DFT results

Q: What does PET-OMAD-S (machine-learned potential) give for Au1 Bi1 Se2 (P3m1, #156)?
A: The atomic volume is 30 Å³ per atom.

Task: estimate the PET-OMat-S (machine-learned potential) result for InGaNSb (Pm).
Answer: E_form 0.1 eV per atom

Q: What does PBE+U give for Mn2 O6 V1 (Cmce, #64)?
A: The unit-cell parameter a is 5.208 Å, the unit-cell edge length b is 14.70 Å and the length of lattice vector c is 4.836 Å.

Task: estimate the PBEsol result for N2 V1 W1 (Pmm2, #25) (5 GPa).
Answer: atomic volume 9 Å³ per atom

Task: estimate the EAM (force field) result for Ti3W4 (Fmmm) (-1.6% uniaxial strain along [001]).
Answer: atomic volume 16 Å³ per atom

Task: estimate the PBEsol result for ordered Sn0.75Si0.25O2 (R-3, #148).
Answer: lowest Γ-point phonon frequency excluding acoustic modes (imaginary reported as negative) 89.40 1/cm

Task: estimate the PBE result for Te (Pm-3m, #221) ((001) in-plane biaxial strain of -1%).
Answer: atomic volume 32 Å³ per atom
In experiments on unstrained Te (P3121), the volume is 34.00 Å³/atom (diffraction).

Task: estimate the revPBE result for O4 Si1 Ti1 (Cmmm, #65).
Answer: directionally averaged hole effective mass (harmonic mean) 1.881 m_e

Q: What does rev-vdW-DF2 give for Sn1 Te4 W1 (P-6m2, #187) ((0001) in-plane biaxial strain of -1.5%)?
A: The atomic volume is 28 Å³ per atom.

Q: What does SCAN give for Ge1 O4 Ti1 (R-3m, #166) (remark: doubtful)?
A: The directionally averaged hole effective mass (harmonic mean) is 2.007 m_e.

Q: What does HSE06@PBE give for I1 Pb1 Sb1 Sr1 (Pmm2, #25) (with the lattice vectors of SrPbAsI)?
A: The computed smallest valence-to-conduction band gap at the same k-point is 1.455 eV.

Q: What does MACE-MPA-0 (machine-learned potential) give for In1 P1 Pt5 (P4/mmm, #123) ((001) in-plane biaxial strain of +0.75%)?
A: The ΔE vs. the undeformed cell is 1.584 meV/atom and the ⟨σ∥⟩ (tension positive) is 2.061 GPa.

Q: What does PW91 give for C2 Hf1 W1 (R-3m, #166)?
A: The average DOS within approximately ±0.2 eV of the Fermi level is 0.284 states/eV per atom and the average band velocity magnitude at EF is 6.008 10⁵ m/s.

Q: What does PBEsol give for rock-salt NaBr (Fm-3m) (-2.4% biaxial strain in the (001) plane)?
A: The density is 3.398 g/cc, the nearest-neighbor distance averaged over all atoms is 2.896 Å, the minimum distance from Na to its nearest neighbors is 2.896 Å, the largest Na–ligand distance in the first coordination shell is 2.998 Å and the relative change in the (001) interplanar spacing is 1.044 %.
When unstrained NaBr (cubic, Fm-3m) is measured, the density is 3.2 g/cm³ (298 K).

Q: What does PBEsol give for Cd2 Li1 Ru1 (Fm-3m, #225) (with the lattice vectors of LiRuIn2)?
A: The average band velocity magnitude at EF is 4.226 10⁵ m/s.

Q: What does PBEsol give for alpha-PbO2-type GeO2?
A: The lowest Γ-point phonon frequency excluding acoustic modes (imaginary reported as negative) is 188.3 1/cm, the average electronic part of the relative permittivity is 4.527 and the n_avg (long-wavelength limit, mean over directions) is 2.128.
Experimentally, GeO2 (P42/mnm) has an electronic permittivity of 4.1 (in the basal plane). Experimentally, GeO2 (amorphous) has a refractive index of 1.571.